Hg₄ZnTe₅ (I4̄m2, No. 119) by Stillinger-Weber (force field) -> stiffness matrix element C44 17.51 GPa
LiCo2O4 (P2/m) by PBE -> net magnetization 0.14 μB per atom
InAlSb₂ (P3m1, No. 156) by PBE -> average volume per atom 33.2 Å^3/atom
PtCoNi₆ (R3̄m, No. 166) by LDA (VWN) -> mean density of states in a window of roughly ±0.2 eV centred on E_F 1.688 states/eV per atom, near-E_F spin polarization -56.11 %, largest single-site spin moment (m_max) 1.839 μ_B
WMoS₄ (R3m, No. 160), -1.2% biaxial strain in the (0001) plane by GFN1-xTB (tight binding) (remark: doubtful: it relaxed to a cell whose proportions differ from the given one's by over 8%) -> average volume per atom 16.8 Å^3/atom
Ge₃Si (P4̄m2, No. 115), +1.5% shear strain between [100] and [001] by TPSS -> total energy per atom referenced to zero strain 0.997 meV atom⁻¹, shearing stress 0.940 GPa
Ti₃Co₂NiSi₃ (Amm2, No. 38) by SevenNet-l3i5 (machine-learned potential) -> average volume per atom 13.1 Å^3/atom
Rb₂FCl (Pma2, No. 28) by HSE06@PBE -> theoretical band gap 6.22 eV
MgCdIn₄O₈ (F4̄3m, No. 216) by PBE -> formation energy from the elements -1.66 eV per atom
Hf₄CN₃ (Cmmm, No. 65) by PBE -> formation energy from the elements -1.72 eV per atom
AlB₂ (P6/mmm, No. 191) by PBEsol -> lowest Γ-point phonon frequency excluding acoustic modes (imaginary reported as negative) 300.9 cm-1
Pt₈In₂P (P4/mmm, No. 123) by PBE -> D_calc 16.86 g/cm3, mean nearest-neighbour distance 2.662 Å, a-axis length 4.004 Å, unit-cell edge length c 11.19 Å, average distance from the P site to its 8 nearest neighbors 2.460 Å [observed: a = 3.95, c = 11.02 Å (tetragonal)]
HfSn2PtSe8 (C2/m) by r2SCAN -> D_calc 6.603 g/cm3, mean nearest-neighbour distance 2.596 Å, a-axis length 13.13 Å, b-axis lattice constant 7.730 Å, unit-cell edge length c 7.451 Å, β angle of the conventional unit cell 124.2 deg
Ti (Im3̄m, No. 229) by PET-OMat-S (machine-learned potential) (remark: doubtful: the cell is unstable against strain in DFT) -> Voigt–Reuss–Hill shear modulus 13.35 GPa, aggregate Young's modulus Y (VRH) 38.23 GPa, stiffness matrix element C11 97.62 GPa, stiffness matrix element C12 92.08 GPa, stiffness matrix element C44 32.41 GPa, Poisson's ratio (Voigt–Reuss–Hill average) 0.432 [observed: shear modulus 15.3 GPa (β (bcc), 1273 K, average computed from measured single-crystal constants); Ti (P63/mmc): Young's modulus 120 GPa (typical value), Poisson's ratio 0.321 (293 K)]
CaCu₂O₄ (I4₁/a, No. 88) by PBEsol -> m_e* 2.89 m_e
Cu₆TeSe₅ (P3m1, No. 156) by PBE -> average volume per atom 21.1 Å^3/atom
ZrPtS4 (P2/m), -2% uniaxial strain along [010] by PET-OMAD-S+D3(BJ) (machine-learned potential) -> total energy per atom referenced to zero strain 3.089 meV atom⁻¹, uniaxial stress σ (positive in tension) -2.783 GPa
fluorite-type Al₂Cu by PET-MAD-S 1.6 (machine-learned potential) -> ΔE (vs. C2/m phase) -132.6 meV atom⁻¹
Sr₂Ta₂O₇ (Fd3̄m, No. 227) by PBE -> stiffness matrix element C44 110.4 GPa, Poisson's ratio (Voigt–Reuss–Hill average) 0.240, polycrystalline longitudinal elastic wave velocity v_l 6.361 km s⁻¹, polycrystalline transverse sound velocity 3.722 km s⁻¹, Debye temperature from elastic constants 509.0 K
VPtSi (F4̄3m, No. 216), on the lattice of VCoSi by r2SCAN -> theoretical band gap 0.00 eV
KCaI₃ (P4/mbm, No. 127), on the lattice of KSrI3 by HSE06@PBE -> theoretical E_g^dir 4.418 eV
Ag₃Ni₂In (P6̄m2, No. 187), +1% biaxial strain in the (0001) plane by SevenNet-l3i5 (machine-learned potential) -> total energy per atom referenced to zero strain 1.357 meV atom⁻¹, mean in-plane stress σ_∥ (positive = tensile) 1.260 GPa
Cs₂PbSnI₆ (P4/m, No. 83), -1.2% biaxial strain in the (001) plane by PBEsol -> a-axis length 8.457 Å, unit-cell edge length c 6.354 Å, D_calc 4.944 g/cm3, mean nearest-neighbour distance 3.254 Å, minimum distance from Cs to its nearest neighbors 3.844 Å, maximum first-shell bond length around cesium 4.229 Å
GeSiO₄ (I4₁md, No. 109), -1% uniaxial strain along [110] by PBEsol -> m_e* 0.34 m_e
LaYS₃ (P3m1, No. 156) by MACE-MPA-0+D3(BJ) (machine-learned potential) -> incompressibility 67 GPa
CoPdNi₂Si₈ (Cm, No. 8), -0.8% biaxial strain in the (010) plane by r2SCAN -> a-axis length 12.68 Å, b-axis lattice constant 3.852 Å, unit-cell edge length c 6.644 Å, D_calc 5.264 g/cm3, mean nearest-neighbour distance 2.308 Å, minimum distance from Si to its nearest neighbors 2.278 Å
CdSnF₆ (R3̄, No. 148), +4.5% biaxial strain in the (0001) plane, other dimensions held by PBE -> theoretical E_g^dir 3.747 eV
ZrTi₂GeO₈ (P2, No. 3), +3% uniaxial strain along [010] by HSE06 -> theoretical E_g^dir 4.167 eV
antiperovskite La₃InC by PET-OMat-S (machine-learned potential) -> average volume per atom 28.8 Å^3/atom
WMoO6, sheet, +1.6% biaxial strain in its plane by PBEsol (remark: doubtful) -> ionization potential (IP) 8.25 eV
HfSi (Cmmm, No. 65) by PBE -> mean density of states in a window of roughly ±0.2 eV centred on E_F 0.422 states/eV per atom
Ba2ZrSnO6 (P4/mmm), +2.4% biaxial strain in the (001) plane by HSE06@PBE -> theoretical band gap 3.82 eV [observed: unstrained BaZr0.5Sn0.5O3 (alloy, Pm-3m): band gap 4.2 eV (UV-vis diffuse reflectance at room temperature)]